Computed values

rock-salt CdS (Fm-3m) by PBE => density 5.754 g/cm³, mean distance to the nearest neighbour 2.752 Å, lattice constant a 5.504 Å, mean distance from the Cd site to its 6 nearest neighbours 2.752 Å [measured: a = 5.464 Å (powder); CdS (wurtzite, zincblende): density = 4.82 g/cm³ (300 K)]
tetragonal ruthenium monosilicide (No. 129) by PBE => density 7.997 g/cm³, mean distance to the nearest neighbour 2.414 Å, lattice constant a 3.105 Å, lattice constant c 5.562 Å, shortest distance from Ru to another atom 2.414 Å [measured: RuSi (cubic): density = 8.246 g/cm³]